ordered Hf₀.₅Zr₀.₅S₀.₇₅Se₁.₂₅ [P3m1], under biaxial strain of +1.5% in the (0001) plane; DFT-LDA; calculated smallest direct gap: 0.920 eV
ordered Mg₀.₅Zn₀.₅S₀.₇₅Se₀.₂₅ [P3m1], +2% uniaxial strain parallel to [11-20]; r2SCAN+D4; calculated smallest direct gap: 2.369 eV
ordered PbS₀.₇₅Se₀.₂₅ [P4/mmm]; HSE; calculated smallest direct gap: 0.783 eV
GaAl6As5Sb2 [R3m]; PBE0+SOC; calculated smallest direct gap: 1.380 eV
ordered Ga₀.₅Al₀.₅N [Pmmn], under 4 GPa; DFT-LDA; calculated smallest direct gap: 2.422 eV
K₃PS₄ [I-43m]; HSE; calculated smallest direct gap: 3.893 eV
rubidium phosphide (Rb₃P) [P6₃/mmc]; HSE; calculated smallest direct gap: 0.607 eV
barium palladium hydride (BaPdH₂) [R-3m]; HSE; calculated smallest direct gap: 1.583 eV
monoclinic HfO2 [P21/c], at 4 GPa; RS-DDH; calculated smallest direct gap: 6.278 eV [experiment: HfO2 (monoclinic, P21/c) at ambient pressure: smallest direct gap = 5.61 eV (powder, 300 K, diffuse reflectance)]
Ag₂HgGeTe₄ [I-42m], under biaxial strain of +1% in the (100) plane; HSE; calculated smallest direct gap: 0.213 eV; energy relative to the unstrained cell: 1.084 meV/atom; mean in-plane stress, positive in tension: 0.495 GPa
lead zinc selenide (Pb₅ZnSe₆) [C2/m]; HISS+SOC; calculated smallest direct gap: 1.047 eV
R-Nb₂O₅, uniaxial strain ∥ [001]: -3%, transverse dimensions constant; HISS; calculated smallest direct gap: 5.098 eV; energy relative to the unstrained cell: 12.65 meV/atom; uniaxial stress, positive in tension: -10.90 GPa [experiment: unstrained Nb2O5 (orthorhombic, Pbam): band gap = 3.5 eV]
ordered CaS₀.₅Te₀.₅ [R3m]; WC; calculated smallest direct gap: 2.097 eV
lanthanum molybdenum oxide (La₆MoO₁₂) [R-3], under biaxial strain of -0.75% in the (10-10) plane; HSEsol; calculated smallest direct gap: 3.707 eV
C₄O₆ [P2₁/c]; evGW0@r2SCAN; calculated smallest direct gap: 6.643 eV
wurtzite CdO [P6₃mc], +2% uniaxial strain parallel to [1-100]; PBE0; calculated smallest direct gap: 1.751 eV [experiment: unstrained CdO (Fm-3m): smallest direct gap = 2.28 eV]
In4P3Sb [Amm2]; MN15 (remark: doubtful: the run may have ended in a false, metastable or unconverged electronic or spin state); calculated smallest direct gap: 0.408 eV
GaAl₅P₅As [Cm]; HSE; calculated smallest direct gap: 2.526 eV
rubidium potassium calcium hydride (RbKCaH₄) [I4mm]; GW (G0W0@HSE06); calculated smallest direct gap: 6.504 eV
BaB₂GeO₆ [R-3], -0.75% uniaxial strain parallel to [0001]; DD-RSH-CAM; calculated smallest direct gap: 8.802 eV
CsSiS₃ [P-1], -1.5% uniaxial strain parallel to [100]; GGA-PBEsol; calculated smallest direct gap: 2.350 eV
scandium aluminum nitride (Sc₆AlN₇) [R-3]; GW (G0W0@HSE06); calculated smallest direct gap: 2.585 eV
CsTlO2 [R-3m], -0.75% biaxial strain in the (0001) plane; DFT-LDA; calculated smallest direct gap: 1.464 eV
Ca₃GeO₅ [P-43m]; HSE; calculated smallest direct gap: 4.161 eV; hole mass (harmonic mean over directions): 2.089 m_e
ordered Cd₀.₆Mg₀.₄Se₀.₂Te₀.₈ [I-4m2], under 4 GPa; GGA-PBEsol; calculated smallest direct gap: 1.267 eV
ordered AlP₀.₇₅As₀.₂₅ [P3m1]; HSE; calculated smallest direct gap: 2.802 eV
CaLaAsTe [R3m]; HSE; calculated smallest direct gap: 1.974 eV
cadmium arsenide (CdAs₂) [I4₁22], -1.6% uniaxial strain parallel to [001]; GGA-PBEsol; calculated smallest direct gap: 0.811 eV
Cs₃F₂Br [P-3m1], under biaxial strain of -3% in the (10-10) plane; WC; calculated smallest direct gap: 4.244 eV
potassium lead selenide (K₂PbSe₂) [P-3m1]; r²SCAN; calculated smallest direct gap: 1.909 eV
GaAl₂PSb₂ [P3m1]; HSE; calculated smallest direct gap: 0.192 eV
chalcopyrite CdGeAs₂ [I-42d], +3.6% [001]/[110] shear strain; r2SCAN+rVV10 (remark: doubtful: the gap is so narrow that the bands may be crossed or inverted); calculated smallest direct gap: 0.056 eV [experiment: unstrained CdGeAs2 (chalcopyrite, I-42d): band gap = 0.55 eV]